{"compound": "monoclinic AlCsNi12O18Ti2", "space_group": "C2/m, No. 12", "method": "r2SCAN+U", "Wulff-averaged surface energy [J/m2]": 0.62, "percentage area of the main crystallographic form in the equilibrium habit [%]": 62, "degree of flatness of the equilibrium particle shape": 3.14, "elongation of the equilibrium morphology": 1.07, "equilibrium morphology sphericity": 0.69, "E_f of a 5 nm nanoparticle [eV per atom]": -1.668}
{"compound": "Mn2GeC", "space_group": "P63/mmc", "method": "r2SCAN meta-GGA", "cell volume per atom [Å³/atom]": 11.2}
{"compound": "La4O4SeS2", "space_group": "Amm2", "method": "r2SCAN+rVV10", "cell volume per atom [Å³/atom]": 20.3}
{"compound": "tetragonal thorium germanate", "space_group": "I4_1/amd, No. 141", "method": "HSE06 hybrid DFT", "cell volume per atom [Å³/atom]": 14.3, "experiment": "volume 14.24 Å³/atom (diffraction)"}
{"compound": "hexagonal Nb-Cu-Ag compound NbCuAg(11-22) surface", "space_group": "P-6m2, No. 187", "method": "r2SCAN meta-GGA", "work function [eV]": 4.28}
{"compound": "monoclinic lanthanum hafnium nitride (La2Hf3N6)", "space_group": "C2/m, No. 12", "system": "(10-1) face", "method": "r2SCAN meta-GGA", "specific surface energy [J/m2]": 0.92}
{"compound": "BeSiN2", "space_group": "P-4m2", "system": "(100) surface", "method": "r2SCAN meta-GGA", "specific surface energy [J/m2]": 3.02}
{"compound": "tetragonal actinium nickel carbide (AcNiC2)", "space_group": "P4_1, No. 76", "system": "(110) face, NSP calculation", "method": "r2SCAN meta-GGA", "work function [eV]": 2.43}
{"compound": "Bi17W3O34", "space_group": "P1", "method": "r2SCAN+U", "theoretical electronic band gap [eV]": 1.76}
{"compound": "rhombohedral iron titanium nitride (FeTiN2)", "space_group": "R-3m, No. 166", "system": "(10-17) face, slab: large", "method": "r2SCAN meta-GGA", "F adsorption energy (r2SCAN) [eV]": -1.92}
{"compound": "orthorhombic scandium rhodium oxide (ScRhO3)", "space_group": "Ibca, No. 73", "method": "HSEsol", "enthalpy of formation [eV per atom]": -2.33}
{"compound": "orthorhombic BNTi3", "space_group": "Pmn2_1, No. 31", "method": "r2SCAN meta-GGA", "calculated density [g cm⁻³]": 4.81, "atomization energy per atom [eV per atom]": 6.21, "electronic density of states at the Fermi level N(EF) [per eV per atom]": 0.532}
{"compound": "tetragonal AgGeInS4", "space_group": "I-4, No. 82", "method": "r2SCAN meta-GGA", "enthalpy of formation [eV per atom]": -0.51}
{"compound": "C15b Cu4MgSn(111) surface", "method": "RPBE", "DFT-RPBE adsorption energy E_ads of O [eV]": 0.40, "RPBE Ead(CO) [eV]": -0.88, "O adsorption energy minus CO adsorption energy (RPBE) [eV]": 1.27}
{"compound": "orthorhombic La-Co-Al compound LaCo2Al3(530) surface", "space_group": "Cmcm, No. 63", "method": "r2SCAN meta-GGA", "specific surface energy [J/m2]": 1.66}
{"compound": "orthorhombic nickel monoboride", "space_group": "Pnma, No. 62", "method": "r2SCAN meta-GGA", "magnetic moment per atom [μ_B/atom]": 0.00}
{"compound": "trigonal Li-Ni-Al compound Li9Ni8Al19", "space_group": "P-31m, No. 162", "system": "NSP calculation", "method": "r2SCAN meta-GGA", "calculated density [g cm⁻³]": 3.79, "atomization energy per atom [eV per atom]": 3.76, "electronic density of states at the Fermi level N(EF) [per eV per atom]": 0.193}
{"compound": "trigonal tungsten nickel antimonide (WNi6Sb)", "space_group": "P-3m1, No. 164", "method": "r2SCAN meta-GGA", "enthalpy of formation [eV per atom]": -0.01}
{"compound": "tetragonal Ag-Ti-Al compound Ag2TiAl", "space_group": "P4mm, No. 99", "method": "r2SCAN meta-GGA", "enthalpy of formation [eV per atom]": -0.18}
{"compound": "monoclinic platinum silicide (Pt5Si4)", "space_group": "P2_1/m, No. 11", "system": "temperature: 300", "method": "r2SCAN meta-GGA", "4ph scattering rate Γ_4ph normalised by the total rate for heat-carrying modes at room temperature (BTE with r2SCAN force constants) [%]": 10.3, "phonon MFP at 50% of cumulative κL at room temperature from the Boltzmann transport equation with r2SCAN [nm]": 19.5}
{"compound": "chalcopyrite magnesium silicon phosphide", "system": "B replacing Si", "method": "the study of a defect (r2SCAN, against HSE06's band edges, with one trapped carrier's self-interaction removed)", "ΔHf of the defect at EF = E_VBM + Eg/2 in its most favorable growth limit [eV]": 1.79}
{"compound": "Ra2P2S6", "space_group": "P31m", "system": "(10-12) surface", "method": "r2SCAN+rVV10", "specific surface energy [J/m2]": 0.37}
{"compound": "rhombohedral potassium copper antimonide (K3Cu3Sb2)", "space_group": "R-3m, No. 166", "system": "neutral Cu vacancy defect", "method": "r2SCAN meta-GGA", "change in net magnetic moment per vacancy [Bohr magnetons]": 1}
{"compound": "hexagonal niobium tungsten carbide (Nb2WC3)", "space_group": "P-62m, No. 189", "system": "(11-20) face", "method": "r2SCAN meta-GGA", "specific surface energy [J/m2]": 2.73}